Calculated properties

SiGe (P21)
functional: LDA
mixing energy relative to Ge and Si in the P43212 structure: 27.79 meV per atom

Cs2PoI6 (I4/m)
functional: HSEsol
calculated band gap: 2.27 eV

gamma-Ge3N4 (Fd-3m), +3% uniaxial strain along [111]
functional: PBEsol
min. optical phonon freq. at Γ (imag. as negative): 139.7 cm^-1
ε∞ (isotropic average): 7.193
static refractive index n(0) averaged over directions: 2.682
Δn (ne − no): 0.064
experiment: unstrained Ge3N4 (Fd-3m): refractive index = 2.4 (Brillouin scattering combined with laser ultrasonics)

NbP4 (C2/c)
functional: PBEsol
electron-phonon resistivity at 300 K: 29.9 μΩ cm

ScPdCoGa (F-43m)
functional: HSE06
remark: not the ground state
DOS within ~0.2 eV of EF: 0.290 states/eV per atom
degree of spin polarisation around EF: 25.19 %
modulus of rigidity (Hill average): 57.04 GPa
aggregate Young's modulus Y (VRH): 147.8 GPa
elastic stiffness constant C11: 172.1 GPa
elastic stiffness constant C12: 94.37 GPa

ZrTiCl5F (I4mm)
functional: PBEsol
remark: not the ground state
formation enthalpy: -1.92 eV/atom

Nb5WC3 (P3m1)
functional: HSE06
formation enthalpy: -0.57 eV/atom

TaAl2W3 (P4/mmm)
functional: r2SCAN
remark: without LO-TO splitting
highest optical phonon frequency at Γ: 358 cm^-1

Sn5SSe3Te (R3m), +1.5% uniaxial strain along [0001], other dimensions held
functional: SevenNet-l3i5 (machine-learned potential)
remark: doubtful: a control may not isolate what it is meant to, or may not be quite as described; without LO-TO splitting
highest optical phonon frequency at Γ: 198 cm^-1

NaNbS3 (R-3)
functional: PBEsol+DMFT
maximum long-time d-shell magnetic moment in the paramagnetic phase: 0.000 Bohr magnetons
largest equal-time local magnetic moment of any d shell: 1.611 Bohr magnetons

Au2AlGaS4 (I-4)
functional: PET-OMAD-S (machine-learned potential)
cell volume per atom: 20.7 Å^3/atom

NiCu3Ga2 (P-3m1)
functional: PBEsol
min. optical phonon freq. at Γ (imag. as negative): 57.25 cm^-1